{"compound": "CdGeTeO6", "space_group": "P312", "method": "AM05", "remark": "doubtful: it includes the strain energy of another functional's geometry", "formation energy [eV per atom]": -1.21}
{"compound": "Be2Zn3S4Se", "space_group": "I-4m2", "method": "DFT-PBEsol", "elastic Debye temperature [K]": 416.7}
{"compound": "ordered Hg0.25Cd0.75Te", "space_group": "I-42m", "method": "DFT-r2SCAN", "remark": "without LO-TO splitting", "highest zone-center phonon frequency [cm⁻¹]": 151}
{"compound": "Zn2Pb3S3Se2", "space_group": "R-3m", "method": "DFT-r2SCAN", "lowest optical phonon at the zone centre (negative if imaginary) [cm⁻¹]": -48.31}
{"compound": "SrRuNiSi2", "space_group": "I-4m2", "method": "PET-OMat-S (machine-learned potential)", "elastic constant C44 [GPa]": 74.15, "Poisson's ratio (Hill average)": 0.198, "longitudinal speed of sound in a polycrystal [km/s]": 5.324, "transverse speed of sound in a polycrystal [km/s]": 3.267, "elastic Debye temperature [K]": 413.1}
{"compound": "Ta4Nb4NiPd3", "space_group": "I4mm", "method": "DFT-HSE06", "volume [Å³ per atom]": 16.5}
{"compound": "Ga3YN4", "space_group": "R3m", "method": "revPBE0", "calculated smallest direct gap [eV]": 3.248}
{"compound": "YAlWO6", "space_group": "P312", "method": "DFT-r2SCAN", "formation energy [eV per atom]": -3.08}
{"compound": "Hg2Ga2S3Se", "space_group": "Cm", "method": "r²SCAN+rVV10", "density of states within about 0.2 eV of the Fermi level [states/eV per atom]": 0.371}
{"compound": "InAl3AsSb3", "space_group": "R3m", "system": "on the lattice of InAl3PSb3", "method": "DFT-HSE06", "lowest optical phonon at the zone centre (negative if imaginary) [cm⁻¹]": 55.48}
{"compound": "AlAs", "space_group": "P42/mnm", "system": "-2.4% uniaxial strain along [110]", "method": "DFT-PBEsol", "remark": "without LO-TO splitting", "highest zone-center phonon frequency [cm⁻¹]": 377, "experiment": "unstrained AlAs (zinc blende, F-43m): highest zone-centre phonon = 363 cm⁻¹ (Raman)"}
{"compound": "YScF6", "space_group": "Fm-3m", "method": "DFT-r2SCAN", "volume [Å³ per atom]": 18.4}